In3 N6 Sc2 Y1 (P4mm), P4mm chemical order, 0% hetero-pairs by HSE06 -> computed band gap 1.62 eV
SnHfO4 (I41/a), on the lattice of SnGeO4 by GW (G0W0@PBE) -> computed band gap 5.21 eV
Hf1 N2 Ti1 (P4/mmm), keeping the HfZrN2 lattice by AM05 -> computed band gap 0.00 eV
Ba2 O6 Ti1 Zr1 (P4/mmm), uniaxial [110] strain of -1.2% by HSE06 -> computed band gap 3.19 eV; vs expt.: unstrained Ba2 O6 Ti1 Zr1 (alloy, Pm-3m): band gap = 3.3 eV (diffuse reflectance)
cubic LaNiO3, at 2 GPa by PBEsol -> computed band gap 0.00 eV; vs expt.: LaNiO3 (R-3c) at ambient pressure: band gap = 0 eV (a metal, no gap)
Hf1 O7 Ti1 Y2 (Cm) by HSE06 -> computed band gap 5.91 eV
Ge1 Pd6 Si2 (P-6), +2% [0001] uniaxial strain, lateral dimensions fixed by r2SCAN -> computed band gap 0.00 eV
In6AlGaS8 (Amm2), +2.4% biaxial strain in the (010) plane, other dimensions held by PBEsol -> computed band gap 0.84 eV
Ag3 Au3 In2 (Pmm2) by PBE -> computed band gap 0.00 eV
Ti3TaIrCu5 (Amm2), at 8 GPa by r2SCAN -> computed band gap 0.00 eV
Ge1 Sb2 Se2 Te2, nanosheet by PBE -> computed band gap 0.48 eV
Al1 Ga1 Sb2 (P-4m2) by PBE -> computed band gap 0.34 eV
GeZrO3 (I4/m), at 0.5 GPa by HSE06@PBE -> computed band gap 2.95 eV
Ag1 Cl1 (I4_1/amd) by PBE0@PBE -> computed band gap 3.84 eV; vs expt.: Ag1 Cl1 (phase not stated): band gap = 3.2 eV (50 K)
O5 Sb1 Ta1 (P2/m), +2.4% (001) biaxial strain by HSE06@PBE -> computed band gap 1.78 eV
YPdSb (F-43m), on the lattice of YNiSb by GW (G0W0@PBE) -> computed band gap 0.58 eV
Al1 N2 Y1 (P-4m2) by HSE06@PBE -> computed band gap 1.99 eV
N5 Nb3 Ta2 (C2/m), at 4 GPa by AM05 -> computed band gap 0.00 eV
Pt1 Se4 Zr1 (P-3m1), uniaxial [11-20] strain of -3% by PBE+D3(BJ) -> computed band gap 0.00 eV
AlBN2 (P3m1), -4.5% biaxial strain in the (0001) plane, other dimensions held by PBE -> computed band gap 3.24 eV
cotunnite-type BaH2 by PBE -> computed band gap 2.76 eV
Mo2 Se7 Te1 W2 (P3m1) by LDA -> computed band gap 0.57 eV
Se1 Sn3 Zr5 (P6_3/mcm), biaxially strained by +1.6% in the (0001) plane, cell otherwise fixed by PBEsol -> computed band gap 0.00 eV
Li1 Sb1 Zn1 (P6_3mc), uniaxial [010] strain of +1.2% by AM05+U -> computed band gap 0.43 eV
zinc-blende GaAs (F-43m), +1% biaxial strain in the (110) plane by GLLB-SC -> computed band gap 0.76 eV; vs expt.: unstrained GaAs (zincblende, F-43m): band gap = 1.42 eV (298 K)
cubic perovskite CsCaBr3 (Pm-3m), at 1.5 GPa by HSE06 -> computed band gap 5.66 eV
Al1 Cu2 Ti1 (P4mm) by r2SCAN -> computed band gap 0.00 eV
C1 Si1 (P3m1) by HSE06@PBE -> computed band gap 2.66 eV; vs expt.: C1 Si1 (4H, P63mc): band gap = 3.2 eV (scanning tunnelling spectroscopy)
Se1 Te7 W4 (Pm) by HSE06 -> computed band gap 1.16 eV
Ge1 Si1 (Imm2) by B3PW91 -> computed band gap 1.17 eV; vs expt.: Si0.5Ge0.5 (alloy, amorphous): optical gap = 1.43 eV (film, hydrogenated a-Si,Ge:H, about 50 at.% Ge, magnetron sputtered, Tauc plot)
O1 Sn1 (Cmc2_1) by GW (G0W0@PBE) -> computed band gap 1.70 eV; vs expt.: O1 Sn1 (P4/nmm): band gap = 0.7 eV
MoSi2-type Au2Al, uniaxial [001] strain of -2% by revPBE -> computed band gap 0.00 eV; vs expt.: unstrained Au2Al (phase not stated): band gap = 0 eV (metallic, no gap)